Simulation summary

[PBE+D3] In2Ga2Sb3P (space group R3m), +1% biaxial strain in the (0001) plane: total density of states (TDOS) at EF = 0.110 states/eV per atom, E_strain = 1.717 meV/atom, mean biaxial stress (tension positive) = 0.907 GPa
[PBEsol] SrPbTi₂O₆ (space group P4/mmm): formation energy = -2.81 eV/atom
[Stillinger-Weber (force field)] 6H-ZnSe, uniaxial strain ε = -1.5% along [11̄00]: atomic volume = 22.6 Å³ per atom [lab value: unstrained ZnSe (F-43m): volume = 22.55 Å³/atom (diffraction)]
[MACE-MPA-0 (machine-learned potential)] AuNi₂Sn (space group Amm2): formation energy = -0.04 eV/atom
[WC] BiSbS₃, two-dimensional structure: lowest ω_opt(Γ) (< 0 if imaginary) = 53.01 1/cm
[PBE] ordered W₀.₅Mo₀.₅Te₂ (space group P6̄m2), 4 GPa: calculated Eg = 0.53 eV
[SevenNet-l3i5 (machine-learned potential)] Ga₆AlP₃As₄ (space group R3m): elastic constant C44 = 29.05 GPa
[PBE] K2CO3 (space group P63/mmc): atomic volume = 17.2 Å³ per atom [lab value: K2CO3 (P21/c): volume = 15.66 Å³/atom (diffraction)]